Computed values

Nb2ZrCN2 in I4/mmm by DFT-r2SCAN -> volume 11 Å³ per atom
Ca4Ba2P2SbAs in I4mm by DFT-PBEsol -> formation energy per atom -1.0 eV/atom
GaCuCa2 in Fm-3m by DFT-PBEsol (remark: without LO-TO splitting) -> maximum zone-center phonon frequency (no LO-TO splitting) 204 cm⁻¹
Sn2CAs4 in Aea2 by LAK (remark: doubtful: it includes the strain energy of another functional's geometry) -> formation energy per atom 0.5 eV/atom
Ni2CaP2 in I4/mmm by PET-OMat-S (machine-learned potential) -> lowest optical phonon frequency at Γ (imaginary shown as negative) 125.7 cm⁻¹
AlGaIn2O6 in P-6m2, at 10 GPa by DFT-HSE06 -> calculated minimum direct band gap 4.256 eV
ZnHg4SSe4 in R3m by DFT-PBEsol -> calculated E_gap 0.0 eV
RbSnInBr4Cl2 in C2, -1.6% biaxial strain in the (001) plane by DFT-r2SCAN -> average high-frequency dielectric constant 3.166, long-wavelength refractive index n_∞ averaged over polarisation directions 1.779
Ca8AgPd3 in P422 by DFT-PBEsol -> lowest optical phonon frequency at Γ (imaginary shown as negative) 14.91 cm⁻¹
GaInSSe in P63mc, +2.25% shear, axes [1-100] and [0001] by rVV10 (remark: without LO-TO splitting) -> maximum zone-center phonon frequency (no LO-TO splitting) 286 cm⁻¹
rock-salt CaTe in Fm-3m by PBE0 -> calculated E_gap 3.1 eV; vs experimental value: optical gap 4.1 eV
NbTaV2C4 in P2/m by OFR2 -> volume 10 Å³ per atom
MoV2NbB4 in Amm2 by PET-MAD-S 1.6 (machine-learned potential) -> volume 10 Å³ per atom
ZnFeMn2 in P4/mmm by vdW-DF-cx -> electronic density of states near the Fermi level (within about 0.2 eV) 0.817 states/eV per atom, average Fermi velocity 2.551 10⁵ m/s, spin polarisation in the vicinity of the Fermi level 31.08 %, maximum local spin moment 2.227 Bohr magnetons
CdNa2O2 in I4/mmm by DFT-r2SCAN -> formation energy per atom -1.3 eV/atom
Zn2ZrTi in P4/mmm by r²SCAN+SOC -> formation energy per atom -0.3 eV/atom